Computed values

compound	symmetry	theory	remark	calculated electronic band gap [eV]	measured
Ba2ZrSnO6	Fm-3m	HSE06	-	5.8	BaZr0.5Sn0.5O3 (alloy, Pm-3m): band gap 4.2 eV (UV-vis diffuse reflectance at room temperature)
orthorhombic TbRhO3	Pnma	HSE06	4f levels left out	2.6	-
tetragonal Hf2Ni2GaBi	I-42d	HSE06	-	0.4	-
cubic YPdAuSn	F-43m	HSE06	-	0.0	-
monoclinic Hg2TeO4	C2/c	HSE06	-	2.6	-
trigonal KNaIrBr6	P312	HSE06	-	0.7	-
orthorhombic La2SnN	Cccm	r²SCAN+rVV10	-	0.0	-
monoclinic NaCeBr4	C2/m	HSE06	-	4.2	-
Sr2Au3Sb	Fmmm	r2SCAN	-	0.0	-
hexagonal LaIrSn	P-62m	r2SCAN	-	0.0	-
orthorhombic KNa2PtO2	Pnnm	r2SCAN	-	0.3	-
hexagonal La3Ag3Au2	P-62m	r2SCAN	-	0.0	-